{"formula": "AlN", "sg": "P6₃/mmc", "measured": "AlN (F-43m): smallest direct gap 5.93 eV (film, spectroscopic ellipsometry)", "xc": "PBE", "calculated minimum direct energy gap [eV]": 2.648}
{"formula": "matlockite-type BaBrF", "sg": "P4/nmm", "case": "under uniaxial strain of -2.4% in the [110] direction", "measured": "unstrained BaBrF (P4/nmm): optical gap 7.6 eV (excitation spectrum threshold)", "xc": "PBEsol", "calculated minimum direct energy gap [eV]": 4.565}